First-principles data

| Formula | Symmetry | Case | Theory | Remark | Result | experimental value |
|---|---|---|---|---|---|---|
| SrH2F4 | Fddd, No. 70 | - | DFT-PBEsol | - | static dielectric constant κ 6.6 | - |
| Ti2BiSb3 | Fmm2 | +1% biaxial strain in the (001) plane | HSEsol | - | density of electronic states g(E) within roughly 0.2 eV on either side of the Fermi level 0.190 states/eV per atom | - |
| 1T-titanium diselenide | - | - | PET-MAD-S 1.6 (machine-learned potential) | doubtful: it includes the strain energy of another functional's geometry | total energy with respect to the R-3m structure -0.76 meV per atom | - |
| ZrCd2 | I41/amd | -2.25% biaxial strain in the (001) plane | PET-OMAD-S (machine-learned potential) | - | strain energy per atom 7.827 meV per atom; average in-plane normal stress (+ tensile, − compressive) -2.853 GPa | - |
| Hf2OsPdP2 | P-4m2, No. 115 | - | TPSS | - | cell volume per atom 17.9 Å³/atom | - |
| K4Li2AlGaP4 | I222, No. 23 | -1.5% (001) biaxial strain | DFT-PBEsol | doubtful | harmonic average of the effective mass of holes over crystal directions 1.000 m_e | - |
| W3Mo2Ru3 | Pm, No. 6 | at a pressure of 10 GPa | TM | - | calculated band-gap energy 0.00 eV | - |
| ordered Al1.5Ga0.5Se3 | Cm, No. 8 | +3% (001) biaxial strain, out-of-plane dimension fixed | PET-OMAD-S (machine-learned potential) | - | strain energy per atom 9.127 meV per atom; average in-plane normal stress (+ tensile, − compressive) 1.725 GPa | - |
| MnCu2Ga | F-43m | - | DFT-PBEsol | - | B0 140 GPa | - |
| Sr3Ta2TiO9 | P-3m1, No. 164 | - | MACE-MPA-0 (machine-learned potential) | - | B0 172 GPa | - |
| Pt2Ni3AgAl6 | Amm2, No. 38 | - | DFT (LDA) | doubtful: it includes the strain energy of another functional's geometry | enthalpy of formation -0.69 eV atom⁻¹ | - |
| C5H13Cl3N2Zn | P21 | at 4 GPa | rVV10 | - | calculated lowest direct bandgap 5.120 eV | - |
| Ca4Sb2S | I4/mmm, No. 139 | - | DFT-PBEsol | - | calculated lowest direct bandgap 0.862 eV | - |
| Ag2AlGaSe4 | I-4, No. 82 | - | r2SCAN0 | - | calculated band-gap energy 2.78 eV | - |
| InAlO3 | R3c | - | TASK | - | CBM effective mass 0.35 m_e | - |
| TiSn3S8 | R-3m, No. 166 | +1% (11-20) biaxial strain | DFT-r2SCAN | - | lattice parameter along the a axis 7.417 Å; c 17.66 Å; mass per unit volume 3.941 g/cm³; average nearest-neighbor distance 2.516 Å; shortest Ti nearest-neighbour distance 2.475 Å; maximum first-shell bond length around titanium 2.480 Å | - |
| B2 nitinol | Pm-3m, No. 221 | - | MS0 | - | cell volume per atom 13.2 Å³/atom | TiNi (P21/m): volume = 13.73 Å³/atom (diffraction) |
| CsLaPb2O6 | P4/mmm, No. 123 | - | DFT-r2SCAN | - | mass per unit volume 8.297 g/cm³; average nearest-neighbor distance 2.307 Å; lattice parameter along the a axis 4.260 Å; c 8.625 Å; mean Pb-site bond distance (CN = 6) 2.169 Å | - |
| Si2CO6 | C222, No. 21 | - | SCAN | - | CBM effective mass 0.54 m_e | - |
| IrAuCd2In2 | P4/mmm, No. 123 | - | HSE12s | - | calculated band-gap energy 0.00 eV | - |
| Au2InSn | Pm, No. 6 | Pm configuration, 100% heteroatomic pairs | DFT-r2SCAN | - | density of electronic states g(E) within roughly 0.4 eV on either side of the Fermi level 0.375 states/eV per atom | - |
| WVTe4 | Cm, No. 8 | - | r2SCAN+SOC | - | density of electronic states g(E) within roughly 0.2 eV on either side of the Fermi level 0.418 states/eV per atom | - |
| Pt3AgZn2 | P4/mmm, No. 123 | - | DFT-HSE06 | - | calculated band-gap energy 0.00 eV | - |
| Magnéli phase Ti9O17 | - | +2% (010) biaxial strain | DFT-r2SCAN | - | lattice parameter along the a axis 5.627 Å; unit-cell edge length b 7.070 Å; c 15.03 Å; mass per unit volume 4.175 g/cm³; average nearest-neighbor distance 1.905 Å; shortest O nearest-neighbour distance 1.836 Å | Ti9O17 (P-1): a = 5.524 Å (X-ray diffraction, on the paper's own axes) |